Formula & Symmetry & Case & Functional & Remark & Result & measured \\
\hline
Mg$_2$Si & P4/nmm & - & WC & - & mean density of states in a window of roughly ±0.2 eV centred on E$_F$ 0.289 states/eV per atom & - \\
NiAgCu$_2$(100) surface & I4/mmm & 3.7 Å film & DFT-PBEsol & - & mean density of states in a window of roughly ±0.2 eV centred on E$_F$ 0.589 states/eV per atom & - \\
BaRh$_2$Zn$_2$ & I4/mmm & - & DFT-PBEsol & - & mean density of states in a window of roughly ±0.2 eV centred on E$_F$ 0.442 states/eV per atom & - \\
Ta3IrRh2 & P4/mmm & (101) surface, 5.5 Å film & DFT-PBEsol & - & mean density of states in a window of roughly ±0.2 eV centred on E$_F$ 1.035 states/eV per atom & - \\
Ta2Mo3S10 & Cm & sheet, 1 layer & HSE06+D3(BJ) & - & mean density of states in a window of roughly ±0.2 eV centred on E$_F$ 0.219 states/eV per atom & - \\
ZrPdAg & I4mm & - & DFT-PBEsol & - & mean density of states in a window of roughly ±0.2 eV centred on E$_F$ 0.475 states/eV per atom; mean Fermi velocity ⟨v$_F$⟩ 4.466 10⁵ m/s; Hill shear modulus 50.27 GPa; isotropic Young's modulus in the Voigt–Reuss–Hill (VRH) scheme 135.7 GPa; elastic constant C$_{11}$ 182.0 GPa; elastic constant C$_{12}$ 155.3 GPa & - \\
RhCoP & P4/nmm & (100) surface, 19.2 Å film & DFT-HSE06 & - & mean density of states in a window of roughly ±0.2 eV centred on E$_F$ 0.495 states/eV per atom & - \\
ZrAuIn(11$\bar{2}$0) surface & P6$_3$mc & 9.1 Å film & DFT-PBEsol & - & mean density of states in a window of roughly ±0.2 eV centred on E$_F$ 0.948 states/eV per atom & - \\
V$_4$N$_2$PAs(11$\bar{2}$0) surface & P$\bar{6}$m2 & 4.5 Å film & DFT-HSE06 & - & mean density of states in a window of roughly ±0.2 eV centred on E$_F$ 0.229 states/eV per atom & - \\
ZrRhCuIn(110) surface & F$\bar{4}$3m & 9.1 Å film & DFT-r2SCAN & - & mean density of states in a window of roughly ±0.2 eV centred on E$_F$ 0.650 states/eV per atom & - \\
CaLa$_4$N$_4$ & I4/m & - & DFT (LDA) & - & mean density of states in a window of roughly ±0.2 eV centred on E$_F$ 0.575 states/eV per atom & - \\
Ti$_2$Cu$_3$Al(010) surface & Cmmm & 12.7 Å film & TASK & - & mean density of states in a window of roughly ±0.2 eV centred on E$_F$ 0.624 states/eV per atom; spin polarisation of the electronic states near the Fermi level 8.36 %; largest on-site spin moment 0.836 Bohr magnetons & - \\
rock-salt USb & - & - & DFT-PBEsol & - & mean density of states in a window of roughly ±0.2 eV centred on E$_F$ 3.695 states/eV per atom; mean Fermi velocity ⟨v$_F$⟩ 0.898 10⁵ m/s; spin polarisation of the electronic states near the Fermi level 86.15 %; largest on-site spin moment 2.244 Bohr magnetons & ordered moment = 2.8 μB (for U) \\
Zr$_2$NiCu & P2$_1$/m & - & mBEEF & - & mean density of states in a window of roughly ±0.2 eV centred on E$_F$ 0.740 states/eV per atom & - \\
V$_5$GaAl$_2$ & - & (100) film, about 9 Å thick ({110} on the underlying tetragonal axes), with In for the outermost Al & DFT-r2SCAN & - & mean density of states in a window of roughly ±0.2 eV centred on E$_F$ 0.788 states/eV per atom & - \\
PdZrSb$_2$(100) surface & P4/nmm & 6.3 Å film & DFT-HSE06 & doubtful & mean density of states in a window of roughly ±0.2 eV centred on E$_F$ 0.404 states/eV per atom & - \\
IrPd$_3$As$_8$(0001) surface & R$\bar{3}$ & 3.5 Å film & HISS & - & mean density of states in a window of roughly ±0.2 eV centred on E$_F$ 0.364 states/eV per atom & - \\
CaMg$_4$La$_5$(110) surface & P4/mmm & 8.3 Å film & DFT-r2SCAN & doubtful & mean density of states in a window of roughly ±0.2 eV centred on E$_F$ 1.136 states/eV per atom & - \\
Hf$_3$AuCu$_2$Zn$_3$(10$\bar{1}$0) surface & P$\bar{6}$2m & 6.0 Å film & DFT-HSE06 & - & mean density of states in a window of roughly ±0.2 eV centred on E$_F$ 0.846 states/eV per atom & - \\
TaPt$_2$(001) surface & Pnma & 17.0 Å film & r²SCAN+D3(BJ) & - & mean density of states in a window of roughly ±0.2 eV centred on E$_F$ 0.478 states/eV per atom & - \\
Ta$_3$Mo$_2$(110) surface & I4/mmm & 9.1 Å film & DFT-r2SCAN & - & mean density of states in a window of roughly ±0.2 eV centred on E$_F$ 0.796 states/eV per atom & - \\
Co$_3$Al & Fm$\bar{3}$m & - & PBEsol+SOC & - & mean density of states in a window of roughly ±0.2 eV centred on E$_F$ 1.201 states/eV per atom; largest on-site spin moment 1.649 Bohr magnetons; maximum on-site orbital magnetic moment (absolute value) 0.091 Bohr magnetons & - \\
CoCu$_2$(111) surface & Fm$\bar{3}$m & 15.6 Å film & DFT-PBEsol & - & mean density of states in a window of roughly ±0.2 eV centred on E$_F$ 1.659 states/eV per atom; spin polarisation of the electronic states near the Fermi level -79.03 %; largest on-site spin moment 1.574 Bohr magnetons & - \\
HfNiAl(10$\bar{1}$0) surface & P$\bar{6}$2m & 17.7 Å film & DFT-r2SCAN & - & mean density of states in a window of roughly ±0.2 eV centred on E$_F$ 0.464 states/eV per atom & - \\
HfTa2Se6 & C2/m & sheet, 1 layer & HISS & - & mean density of states in a window of roughly ±0.2 eV centred on E$_F$ 0.393 states/eV per atom & - \\
RuCoNiAl(100) surface & I$\bar{4}$m2 & 5.4 Å film & DFT-HSE06 & - & mean density of states in a window of roughly ±0.2 eV centred on E$_F$ 0.256 states/eV per atom; spin polarisation of the electronic states near the Fermi level -17.02 %; largest on-site spin moment 2.097 Bohr magnetons & - \\
ThCr2Si2-type SrRh$_2$As$_2$ & - & - & r²SCAN+SOC & - & mean density of states in a window of roughly ±0.2 eV centred on E$_F$ 0.646 states/eV per atom & - \\
Fe$_3$N$_2$(100) surface & Pnma & 8.5 Å film & DFT-PBEsol & doubtful & mean density of states in a window of roughly ±0.2 eV centred on E$_F$ 0.796 states/eV per atom; spin polarisation of the electronic states near the Fermi level -14.73 %; largest on-site spin moment 1.759 Bohr magnetons & - \\
Ti$_2$ZnSn & I4/mmm & - & DFT-PBEsol & - & mean density of states in a window of roughly ±0.2 eV centred on E$_F$ 0.757 states/eV per atom; mean Fermi velocity ⟨v$_F$⟩ 3.205 10⁵ m/s; Hill shear modulus 66.02 GPa; isotropic Young's modulus in the Voigt–Reuss–Hill (VRH) scheme 167.6 GPa; elastic constant C$_{11}$ 173.4 GPa; elastic constant C$_{12}$ 93.24 GPa & - \\
Ti$_4$InGa(100) surface & C2/m & 13.5 Å film & DFT-HSE06 & - & mean density of states in a window of roughly ±0.2 eV centred on E$_F$ 0.641 states/eV per atom & - \\
C40 NbSi2 & P6422 & - & r²SCAN+SOC & - & mean density of states in a window of roughly ±0.2 eV centred on E$_F$ 0.351 states/eV per atom & - \\
LaSb & - & (110) film, about 15 Å thick, with Y for the outermost La & vdW-DF3-opt2 & - & mean density of states in a window of roughly ±0.2 eV centred on E$_F$ 0.506 states/eV per atom & - \\